DFT results

La1 O6 Ru1 Sr2 (space group R-3) by DFT-PBEsol → maximum site-projected spin moment 1.984 Bohr magnetons
Ba4 Nb1 Ni1 O8 (space group Cmmm) by PBE+U → maximum site-projected spin moment 1.490 Bohr magnetons
F18 Na6 Pt1 V2 (space group P1) by PBE+U → maximum site-projected spin moment 0.980 Bohr magnetons
Co1 O3 Si1 (space group R-3) by PBE+U → maximum site-projected spin moment 2.720 Bohr magnetons
sigma-Ni2P2O7 (space group P21/c), +2% biaxial strain in the (001) plane by PBE+U (remark: not the ground state) → maximum site-projected spin moment 1.755 Bohr magnetons
Mo1 Ni1 O6 Sr2 (space group I4/m), +3% uniaxial strain along [100] by LDA+U → maximum site-projected spin moment 1.775 Bohr magnetons [experiment: unstrained Mo1 Ni1 O6 Sr2 (I4/m): ordered moment = 1.88 μB (for Ni, 20 K, neutron powder diffraction)]
rutile FeF2 (space group P42/mnm), +2% biaxial strain in the (001) plane, other dimensions held by rSCAN → maximum site-projected spin moment 3.449 Bohr magnetons [experiment: unstrained FeF2 (rutile, P42/mnm): ordered moment = 4.05 μB (powder, for Fe, neutron diffraction)]
K1 La2 O6 V1 (space group C2/m) by DFT-r2SCAN → maximum site-projected spin moment 0.000 Bohr magnetons
LaV5O12 (space group R-3m) by PBE+U → maximum site-projected spin moment 1.090 Bohr magnetons
beta-TiBr3 (space group P63/mcm), +3.6% biaxial strain in the (0001) plane by DFT-PBE → maximum site-projected spin moment 0.171 Bohr magnetons
Mn1 Ni1 P2 S6 (space group C2), -2.4% biaxial strain in the (001) plane by rev-vdW-DF2 → maximum site-projected spin moment 4.005 Bohr magnetons, E_strained − E_unstrained 11.47 meV atom⁻¹, mean biaxial stress (tension positive) -4.053 GPa
Bi2 Fe1 O6 Sc1 (space group R3), +2.4% uniaxial strain along [0001], other dimensions held by DFT-PBEsol → maximum site-projected spin moment 3.940 Bohr magnetons, E_strained − E_unstrained 2.618 meV atom⁻¹, uniaxial stress (+ tensile, − compressive) 3.070 GPa
cubic perovskite KNiF3 by PW91 → maximum site-projected spin moment 1.596 Bohr magnetons [experiment: ordered moment = 1.9 μB (perovskite, for Ni, neutron diffraction)]
O4 Ti1 V1 (space group Cm), +2.4% biaxial strain in the (010) plane, other dimensions held by PBEsol+U → maximum site-projected spin moment 1.051 Bohr magnetons
Gd2 O3 (space group P-3m1), on the lattice of Y2O3 by DFT-PBEsol → maximum site-projected spin moment 6.875 Bohr magnetons
Co1 Li2 O4 Ti1 (space group P2/m) by DFT-r2SCAN → maximum site-projected spin moment 2.611 Bohr magnetons
Co1 Li2 O10 V3 (space group Pm) by DFT-r2SCAN → maximum site-projected spin moment 2.860 Bohr magnetons
Cd1 Mn1 Te2 (space group Cm), +1.5% biaxial strain in the (001) plane, other dimensions held by DFT-PBE → maximum site-projected spin moment 4.689 Bohr magnetons, E_strained − E_unstrained 4.176 meV atom⁻¹, mean biaxial stress (tension positive) 1.266 GPa
Cr2 O5 Pt1 (space group Cmcm) by PBE+U → maximum site-projected spin moment 2.910 Bohr magnetons
Co1 Cs1 O8 Sn3 (space group Cm) by PBE+U → maximum site-projected spin moment 3.100 Bohr magnetons
ordered VSe1.5Te0.5, atomically thin sheet, +2.4% biaxial strain in its plane by DFT-PBEsol → maximum site-projected spin moment 0.947 Bohr magnetons, E_strained − E_unstrained 9.819 meV atom⁻¹, mean normal membrane stress (tension positive) 2.026 N/m
Suzuki phase Na6MnCl8, +3% uniaxial strain along [110] by PBE0 → maximum site-projected spin moment 4.487 Bohr magnetons
V2AsO5 (space group I41/amd) by DFT-r2SCAN → maximum site-projected spin moment 2.280 Bohr magnetons
CoCu (space group C2/m), -1.6% uniaxial strain along [100] by DFT-PBE → maximum site-projected spin moment 1.592 Bohr magnetons, E_strained − E_unstrained 0.525 meV atom⁻¹, uniaxial stress (+ tensile, − compressive) -1.175 GPa
Fe2 Li3 O6 Sn1 (space group P-1) by PBE+U → maximum site-projected spin moment 4.020 Bohr magnetons
Ge2 O5 V2 (space group P-3m1) by DFT-HSE06 → maximum site-projected spin moment 1.161 Bohr magnetons
Co1 Li8 O6 (space group P63cm) by DFT (LDA) → maximum site-projected spin moment 2.815 Bohr magnetons
Fe1 La2 O6 Sc1 (space group P4/mmm), at 5 GPa by DFT-PBEsol (remark: doubtful) → maximum site-projected spin moment 1.774 Bohr magnetons
La2 Mn2 O7 Y1 (space group Cmcm) by DFT-r2SCAN → maximum site-projected spin moment 4.100 Bohr magnetons
Co1 La5 O16 Re3 (space group P-1) by DFT-r2SCAN → maximum site-projected spin moment 2.690 Bohr magnetons
LiVF4 (space group I41md), +3.6% biaxial strain in the (100) plane, other dimensions held by DFT-PBE → maximum site-projected spin moment 1.884 Bohr magnetons
Co3 O8 Zn2 (space group P63mc) by vdW-DF-C09 → maximum site-projected spin moment 0.624 Bohr magnetons